Computed values

* Mg2Cd2SeTe3 in Fmm2, orthorhombic: GGA-PBEsol lattice constant a 8.994 Å, lattice constant b 9.021 Å, lattice constant c 12.62 Å, density 4.769 g/cm³, mean distance to the nearest neighbour 2.679 Å, shortest distance from Te to its first shell of neighbours 2.777 Å
* InPS4 in I-4, at 1 GPa: GGA-PBE lattice constant a 5.709 Å, lattice constant c 9.098 Å, density 3.069 g/cm³, mean distance to the nearest neighbour 2.132 Å, shortest distance from P to its first shell of neighbours 2.056 Å, longest distance from P to its first shell of neighbours 2.056 Å [observed: InPS4 (tetragonal, I-4) at ambient pressure: a = 5.6 Å, density = 3.16 g/cm³]
* TaNb2N3 in P-3m1, trigonal, external pressure of 7.5 GPa: r²SCAN lattice constant a 3.101 Å, lattice constant c 7.562 Å, density 10.78 g/cm³, mean distance to the nearest neighbour 2.179 Å, shortest distance from Nb to its first shell of neighbours 2.196 Å, longest distance from Nb to its first shell of neighbours 2.210 Å
* hcp Ru, (0001) biaxial strain, ε = +2%: GGA-PBEsol lattice constant a 2.745 Å, lattice constant c 4.198 Å, density 12.25 g/cm³, mean distance to the nearest neighbour 2.630 Å, shortest distance from Ru to its first shell of neighbours 2.630 Å, longest distance from Ru to its first shell of neighbours 2.745 Å [observed: unstrained Ru (hcp, P63/mmc): a = 2.71 Å; unstrained Ru (hexagonal, P63/mmc): density = 12.3 g/cm³ (298 K)]
* Ta2Nb4C3 in P-3m1, trigonal, +0.75% [1-100] uniaxial strain: GGA-PBE lattice constant a 3.146 Å, lattice constant c 14.92 Å, density 10.04 g/cm³, mean distance to the nearest neighbour 2.195 Å, shortest distance from Ta to its first shell of neighbours 2.193 Å, longest distance from Ta to its first shell of neighbours 2.202 Å
* MnMoO4 in Cmmm, orthorhombic, (010) biaxial strain, ε = +0.5%: LDA lattice constant a 6.417 Å, lattice constant b 6.541 Å, lattice constant c 2.796 Å, density 6.080 g/cm³, mean distance to the nearest neighbour 1.887 Å, shortest distance from Mo to its first shell of neighbours 1.933 Å [observed: unstrained MnMoO4 (C2/m): density = 4.05 g/cm³]
* NdPd2Si2 in I4/mmm, tetragonal: GGA-PBEsol lattice constant a 4.137 Å, lattice constant c 10.04 Å, density 7.985 g/cm³, mean distance to the nearest neighbour 2.560 Å, shortest distance from Nd to its first shell of neighbours 3.155 Å, longest distance from Nd to its first shell of neighbours 3.253 Å [observed: a = 4.203, c = 9.891 Å (powder, diffraction)]
* orthorhombic ZnGeN2 in Pna21: GGA-PBEsol lattice constant a 5.444 Å, lattice constant b 6.409 Å, lattice constant c 5.187 Å, density 6.094 g/cm³, mean distance to the nearest neighbour 1.899 Å, shortest distance from Ge to its first shell of neighbours 1.857 Å [observed: a = 6.44, b = 5.467, c = 5.191 Å (ordered orthorhombic, wurtzite-derived, Pna21 setting, x-ray diffraction, on the paper's own axes)]